DFT results

Within r2SCAN+rVV10, GeSbI2 [P-3m1] is found to have a V/N of 36 Å3/atom.

KMnBr3 [Pnma] was studied in r2SCAN+U+rVV10, where its V/N equals 28 Å3/atom.

Rb2CuSb [Cmcm] was studied in HSE06, where its V/N equals 37 Å3/atom.

ZnFe2Cr3O8 [R-3m] was studied in r²SCAN, where its V/N equals 10 Å3/atom.

Within PBE, U3VSb5 [P63/mcm] is found to have a V/N of 24 Å3/atom.

VBr2 [P-3m1] was studied in r2SCAN+U+rVV10, where its V/N equals 26 Å3/atom.

Ca2LaLuO5 [R3m] was studied in r²SCAN, where its V/N equals 15 Å3/atom.

Within r²SCAN, Cs4AuCl3 [Pm-3m] is found to have a V/N of 44 Å3/atom.

ScGaF6 [R-3] (no spin) was studied in r²SCAN, where its V/N equals 13 Å3/atom.

BaIrGe [P213] was studied in PBE, where its V/N equals 26 Å3/atom.

Na5GaS4 [P-421c] was studied in r²SCAN, where its V/N equals 25 Å3/atom.

Within r²SCAN, ZnMn2Se3 [Imm2] is found to have a V/N of 24 Å3/atom.

Measurements on BaCoF4 (Cmc21) find a volume of 15.11 Å³/atom (296 K, diffraction). Within PBE, BaCoF4 [Cmc21] is found to have a V/N of 16 Å3/atom.

SrCuSb [P63/mmc] was studied in PBE, where its V/N equals 27 Å3/atom.

Within PBE, TaMnCo2As2 [P21/m] is found to have a V/N of 13 Å3/atom.

HgGaCl4 [C2/m] was studied in rev-vdW-DF2, where its V/N equals 30 Å3/atom.

Within r²SCAN, MgI2O8 [P2] is found to have a V/N of 12 Å3/atom.

In experiments on BaBiBS4 (C2/m), the volume is 24.76 Å³/atom (293 K, diffraction). BaBiBS4 [C2/m] was studied in PBE, where its V/N equals 26 Å3/atom.

Within r2SCAN+rVV10, PbSO4 [Cmcm] is found to have a V/N of 15 Å3/atom.

Experiment gives RbAuBr4 (P21/c) a volume of 33.87 Å³/atom (diffraction). RbAuBr4 [P21/c] was studied in r2SCAN+rVV10, where its V/N equals 33 Å3/atom.

Experimentally, Sc2O3 (Ia-3) has a volume of 11.89 Å³/atom (296 K, diffraction). Sc2O3 [R-3c] was studied in HSE06, where its V/N equals 12 Å3/atom.

Li7SbS2 [P3m1] was studied in r²SCAN, where its V/N equals 17 Å3/atom.

KAuBr2 [I4/mcm] was studied in r2SCAN+rVV10, where its V/N equals 31 Å3/atom.

CsW2Cl7 [P42/mmc] was studied in r2SCAN+U+rVV10, where its V/N equals 26 Å3/atom.

BaAg2O2 [I41/amd] was studied in HSE06, where its V/N equals 19 Å3/atom.

CeFeSi [P4/nmm] was studied in r²SCAN, where its V/N equals 19 Å3/atom.

CrTiV3N5 [Amm2] was studied in PBE, where its V/N equals 9 Å3/atom.

CaZrTeO6 [P321] was studied in r²SCAN, where its V/N equals 13 Å3/atom.

Within r2SCAN+U+rVV10, K3MnThCl9 [R-3] is found to have a V/N of 29 Å3/atom.

LaRhSb [P63/mmc] was studied in r²SCAN, where its V/N equals 25 Å3/atom.

As measured, ZrTe (P-6m2) has a volume of 23.68 Å³/atom (diffraction). WC-type ZrTe was studied in r2SCAN+rVV10, where its V/N equals 24 Å3/atom.

Within r²SCAN, BaRuSbF [P4/nmm] (without spin polarization) is found to have a V/N of 23 Å3/atom.